Simulation summary

formula; space group; system; experiment; functional; remark; result
ZrTiAg; I4mm; +2% uniaxial strain along [100], other dimensions held; -; r2SCAN; -; calculated bandgap energy 0.00 eV
Heusler TiCo2Al; -; -; ordered moment 0.35 μB (for Co); PBEsol; -; "D(E) averaged from about 0.2 eV below to about 0.2 eV above E_F 0.490 states/eV per atom; ⟨v_F⟩ 3.025 10⁵ m/s; spin polarisation near the Fermi level 57.62 %; largest on-site spin moment 0.574 Bohr magnetons"
MgZn2WAs4; I-42m; -; -; PBEsol; -; lowest ω_opt(Γ) (< 0 if imaginary) 43.79 cm-1
tetragonal Pb6SnSe7; I4/mmm, tetragonal; -; -; SevenNet-0 (machine-learned potential); -; lowest ω_opt(Γ) (< 0 if imaginary) -53.24 cm-1
tetragonal Pd2AuZn3; P4/mmm, tetragonal; -; -; PBEsol; without LO-TO splitting; top zone-centre optical mode 208 cm-1
wurtzite GaSb; P63mc; -; -; PBEsol; -; energy relative to zinc blende 13.03 meV per atom
TaTiW6; P4/mmm; -; -; r2SCAN; -; bulk resistivity at room temperature 5.6 uOhm cm
trigonal CdZn5Te6; P3m1, trigonal; -; -; r2SCANh; -; calculated bandgap energy 2.01 eV
tetragonal Mn3FeNi2; P4/mmm, tetragonal; -; -; vdW-DF-cx; doubtful: the cells may be in different spin or electronic states, so their differences needn't come from the stated change; net magnetization 2.42 Bohr magnetons per atom
fluorite-type SrCl2; Fm-3m; -0.8% uniaxial strain along [110]; -; MACE-MPA-0+D3(BJ) (machine-learned potential); without LO-TO splitting; top zone-centre optical mode 183 cm-1
B11 TiAu; -; +0.8% strain applied along the [001] axis; -; PET-OMat-S (machine-learned potential); without LO-TO splitting; top zone-centre optical mode 275 cm-1
monoclinic Ta2Nb3WC4; Pm, monoclinic; -; -; PET-MAD-S 1.6 (machine-learned potential); -; bulk modulus B_0 241 GPa
cubic TaVMoRu; F-43m, cubic; -; -; HSE06; -; D(E) averaged from about 0.2 eV below to about 0.2 eV above E_F 0.270 states/eV per atom
IrPS; P213; +3.6% uniaxial strain along [001]; -; GW (G0W0 from HSE06); -; calculated direct band gap 3.228 eV
zircon (ZrSiO4); -; biaxially strained by +4.5% in the (110) plane; -; r2SCAN; -; "E(ε) − E(0) 42.60 meV per atom; ⟨σ_∥⟩ (tension positive) 13.43 GPa"
rhombohedral Ga2O3; R3m, rhombohedral; -; Ga2O3 (β, monoclinic, C2/m): formation enthalpy -1089.1 kJ/mol; r2SCAN; -; formation enthalpy -2.03 eV per atom
rhombohedral Na2Li2CaP2; R-3m, rhombohedral; [1-100] axis strained by -2.4%, remaining dimensions unchanged; -; r2SCAN+D4; -; "mean electronic dielectric constant ε_∞ 6.502; direction-averaged n(0) 2.550"
monoclinic KICl; Cm, monoclinic; -; -; HSE06; -; calculated bandgap energy 2.98 eV
orthorhombic Zn2OS; Pmmn, orthorhombic; -; -; r2SCAN+rVV10; -; hole conductivity effective mass (directional harmonic mean) 0.589 m0
Hf2SnGeO8; C222; -; -; r2SCAN; -; "ρ 7.184 g/cc; average nearest-neighbor distance 1.970 Å; a-axis length 5.495 Å; b lattice parameter 10.33 Å; c-axis length 5.507 Å; avg. distance from Sn to its 6 NNs 2.059 Å"
tetragonal Ba2Sc2P2C; I4/mmm, tetragonal; -; -; LDA; doubtful: it includes the strain energy of another functional's geometry; formation enthalpy -1.02 eV per atom
Ca4SSe2Te; P-4m2; -; -; PET-OMAD-S (machine-learned potential); -; volume per atom 31.6 Å³/atom
MgZnSn; P63/mmc; -; -; HSE06; doubtful: it includes the strain energy of another functional's geometry; formation enthalpy -0.01 eV per atom
tetragonal VFe4; I4/mmm, tetragonal; -; -; PET-OMat-S (machine-learned potential); without LO-TO splitting; top zone-centre optical mode 292 cm-1
Ga2Al2As3Sb; Cmm2; +3% uniaxial strain along [010], other dimensions held; -; MN15; -; "calculated direct band gap 2.128 eV; E(ε) − E(0) 7.984 meV per atom; axial stress under uniaxial loading (tensile positive) 3.621 GPa"
Ga4Se3STe2; Cm; -; -; HSE06; -; calculated bandgap energy 2.58 eV
trigonal ZrTiSe2Te2; P3m1, trigonal; -; -; HSE06+D3(BJ); -; volume per atom 24.2 Å³/atom
monoclinic SrCa5O6; C2/m, monoclinic; (001)-plane biaxial strain: -1.5%, cell clamped out of plane; -; PBEsol; without LO-TO splitting; top zone-centre optical mode 486 cm-1
trigonal Mo3AlCN; P-3m1, trigonal; -; -; PET-OMAD-S (machine-learned potential); doubtful: it relaxed to a cell whose proportions differ from the given one's by over 8%; bulk modulus B_0 212 GPa
ZrS2Br2; C2/m; -1% biaxial strain in the (001) plane; -; r2SCAN+D3(BJ); -; "E(ε) − E(0) 1.447 meV per atom; ⟨σ_∥⟩ (tension positive) -0.891 GPa"
Ta2NiAl3; P63/mmc; -; -; PBEsol; -; "second-order elastic constant C33 365.8 GPa; second-order elastic constant C44 122.7 GPa; Hill-averaged Poisson ratio 0.217; polycrystalline P-wave velocity 6.015 km/s; transverse wave speed c_T in a polycrystalline solid 3.616 km/s; Debye characteristic temperature from elastic data 488.9 K"
trigonal SrMgCu2Ga2; P-3m1, trigonal; -; -; HSE06; without LO-TO splitting; top zone-centre optical mode 252 cm-1